According to r2SCAN, Ta3VP4 (Pmm2) has a formation energy of -1.0 eV/atom.
According to PBEsol, sodium metasilicate (Na<sub>2</sub>SiO<sub>3</sub>) (Cmc2<sub>1</sub>) has a ρ of 2.62 g cm⁻³ and an E<sub>compound</sub> − E<sub>competing</sub> phases of -45 meV atom⁻¹. Experimentally, Na2SiO3 (Cmc21) has a density of 2.614 g/cm³.
According to HSE06, rubidium cadmium oxide (Rb<sub>2</sub>CdO<sub>2</sub>) (P2<sub>1</sub>/c) has a calculated band gap E<sub>g</sub> of 2.4 eV.
According to r2SCAN, the (100) face of Ta<sub>4</sub>PtZn<sub>2</sub> intermetallic (Cmmm) has a surface energy σ of 2.6 J m⁻².
At the r²SCAN+rVV10 level, In31Bi29O (Cm) shows a total magnetic moment per atom of 0.0 Bohr magnetons per atom.
According to r2SCAN, Nb<sub>6</sub>AgBi intermetallic (P4/nmm) has a total magnetic moment per atom of 0.0 Bohr magnetons per atom.
According to HSE06+D3, Cs2O (P63/mmc) has a calculated band gap E<sub>g</sub> of 2.3 eV. Experimentally, Cs2O (R-3m) has a band gap of 2.0 eV (approximate).
At the r2SCAN level, aluminum orthoborate (AlBO<sub>3</sub>) (Pnma) shows a G of 133 GPa and a modulus of elasticity in tension of 331 GPa.
According to r2SCAN, manganese cobalt antimonide (MnCoSb) (P4/nmm) has a total magnetic moment per atom of 1.7 Bohr magnetons per atom. As measured, MnCoSb (Fm-3m) has a saturation moment per atom of 1.333 μB (magnetization).
At the r2SCAN level, Sc<sub>2</sub>ZrTaRu<sub>4</sub> intermetallic (P4/mmm) shows a volume per atom of 16 Å^3/atom.
At the r2SCAN level, Ti<sub>5</sub>CuAl<sub>3</sub> intermetallic (P6<sub>3</sub>/mcm) shows a G of 79 GPa and a modulus of elasticity in tension of 193 GPa.
At the r²SCAN+rVV10 level, calcium tin chloride (CaSn<sub>2</sub>Cl<sub>6</sub>) (P4<sub>2</sub>/mnm) shows a formation energy of -1.7 eV/atom.
At the r2SCAN level, the (310) face of BaIr<sub>4</sub>Bi<sub>12</sub> intermetallic (Im-3) shows a vacuum work function of 4.2 eV.
According to r2SCAN, a (110)-oriented Nd<sub>5</sub>NSe<sub>4</sub> surface (P-1) has a vacuum work function of 2.4 eV.
According to r2SCAN, lutetium magnesium hafnium nitride (Lu<sub>2</sub>MgHfN<sub>4</sub>) (I4/mmm) has a calculated minimum direct band gap of 0.59 eV.
At the r²SCAN+U+rVV10 level, lithium nickel scandium oxide (LiNi<sub>2</sub>ScO<sub>4</sub>) (Cmmm) shows a G of 98 GPa and a modulus of elasticity in tension of 246 GPa.